Simulation summary

According to r2SCAN, AgBi3O6 (P2/m) (remark: doubtful: two programs disagree under PBEsol) has an electron effective mass of 2.10 m_e.

According to PBEsol, Ca3Al4Sn2 (P-62m) has a lowest optical phonon at the zone centre (negative if imaginary) of 100.1 cm⁻¹, a resistivity from phonons at 300 K (in the basal plane) of 33.57 μΩ cm, a resistivity from phonons at 300 K (along c) of 17.71 μΩ cm, an electron-phonon coupling constant λ of 0.403 and an electrons' mean free path at 300 K of 8.588 nm.

At the MACE-MPA-0 (machine-learned potential) level, KLaSSe (R3m) shows a volume of 31.2 Å³/atom.

At the TM level, hcp Au (P63/mmc) shows a volume of 17.1 Å³/atom. Experimentally, it has a volume of 17.77 Å³/atom (diffraction).

At the LDA level, BaAs2Bi (C2/m) (remark: without LO-TO splitting) shows a highest zone-center phonon of 223 cm-1.

According to r2SCAN, Cd2SiO4 (C2/m) has a volume of 10.8 Å³/atom.

According to AM05, CoPt2Al4 (R-3m) ((0001)-plane biaxial strain: +2.4%) has a volume of 14.9 Å³/atom.

At the rSCAN level, HfIrRh2 (P4/mmm) shows a mean Fermi velocity of 4.698 10⁵ m/s.

According to PBEsol, PbFCl-type LaSeF (P4/nmm) has a volume of 19.9 Å³/atom.

According to PBEsol, ordered Sc0.2Ga0.4Al0.4N (R3m) ((0001)-plane biaxial strain: -0.5%) has a lowest optical phonon at the zone centre (negative if imaginary) of 59.90 cm⁻¹.

At the Stillinger-Weber (force field) level, ordered Cd0.2Zn0.8Se0.8Te0.2 (R3m) ((11-20)-plane biaxial strain: -1.6%) (remark: without LO-TO splitting) shows a highest zone-center phonon of 332 cm-1.

At the mBJ level, GeBiO2I (I4mm) shows a hole mass (harmonic mean over directions) of 1.160 m_e and a median energy of the optical transitions of 5.753 eV.

According to PET-OMAD-S (machine-learned potential), Ga2AlPTe3 (Cm) (remark: without LO-TO splitting) has a highest zone-center phonon of 378 cm-1.

At the PBEsol level, BeHg3Te4 (P3m1) (remark: without LO-TO splitting) shows a highest zone-center phonon of 448 cm-1.

According to PBEsol, TiSiC2 (R3m) (at 12 GPa) has a volume of 11.0 Å³/atom.

At the r2SCAN level, Ga6N5P (P31m) shows a hole mass (harmonic mean over directions) of 0.440 m_e.

According to PBEsol, LaNiO2 (P4/mmm) has a lattice constant a of 3.882 Å, a lattice constant c of 3.355 Å, a density of 7.538 g/cm³, a mean distance to the nearest neighbour of 2.097 Å, a shortest distance from O to its first shell of neighbours of 1.941 Å and a longest distance from O to its first shell of neighbours of 1.941 Å. In experiments on it, a = 3.958, c = 3.363 Å (infinite-layer tetragonal, 300 K, powder XRD).

According to r2SCAN+SOC, Ti4N3O (Cmmm) has a density of states within about 0.2 eV of the Fermi level of 0.380 states/eV per atom.

According to PBEsol, Zr2CSn (R-3m) (using the Ti2CSn cell parameters) has a calculated band gap of 0.00 eV.

According to HSE06+D3(BJ), TeS2 (C2) ((100)-plane biaxial strain: +3.6%, cell clamped out of plane) has a calculated smallest direct gap of 1.911 eV.

According to PET-MAD-S 1.6+D3(BJ) (machine-learned potential), 3R-GaSe (uniaxial [11-20] strain of +0.8%) (remark: without LO-TO splitting) has a highest zone-center phonon of 303 cm-1. Measurements on unstrained GaSe (γ, R3m) find a highest zone-centre phonon of 307.4 cm⁻¹ (single crystal, 298 K, A1 mode, Raman scattering).

At the r2SCAN level, Sr2CuO2Cl (R-3m) (remark: without LO-TO splitting) shows a highest zone-center phonon of 648 cm-1.

At the PBEsol level, Pt3Ge2 (P-3m1) shows a volume of 16.8 Å³/atom. In experiments on Pt3Ge2 (Pnma), the volume is 15.83 Å³/atom (diffraction).

At the r2SCAN+D4 level, AlInSi2O7 (C2) shows an electron effective mass of 0.46 m_e.

According to HISS+SOC, AuMg5 (P-62m) has a volume of 20.0 Å³/atom.

According to HSE06, CaS3 (Aea2) ((001)-plane biaxial strain: -1.5%) has a calculated band gap of 1.94 eV.

At the PBEsol+DMFT level, MnCuN (P4/nmm) (at 12 GPa) shows a largest lasting moment of a d shell in the paramagnet of 3.394 μB and a largest instantaneous moment of a d shell of 3.619 μB.

At the r2SCAN level, LiTlCl2 (Cmcm) (using the LiTlBr2 cell parameters) (remark: without LO-TO splitting) shows a highest zone-center phonon of 310 cm-1.

At the PET-OMAD-S (machine-learned potential) level, Sn3SiGe (R3m) shows a shear modulus (Hill average) of 22.52 GPa, a Young's modulus (Hill average) of 58.59 GPa, an elastic constant C11 of 82.89 GPa, an elastic constant C12 of 32.91 GPa, an elastic constant C13 of 29.50 GPa and an elastic constant C33 of 91.87 GPa.

At the MACE-MPA-0+D3(BJ) (machine-learned potential) level, thortveitite (Sc2Si2O7) (C2/m) (+0.5% uniaxial strain along [001]) shows a volume of 11.7 Å³/atom. Measurements on unstrained Sc2Si2O7 (C2/m) find a volume of 11.47 Å³/atom (diffraction).

At the HSE06 level, Zr2CoNi (P2_1/m) ((001)-plane biaxial strain: +1%) shows a calculated band gap of 0.00 eV.

At the HSE06 level, NaGaSTe (Cc) (remark: doubtful: it includes the strain energy of another functional's geometry) shows a formation energy of -0.89 eV/atom.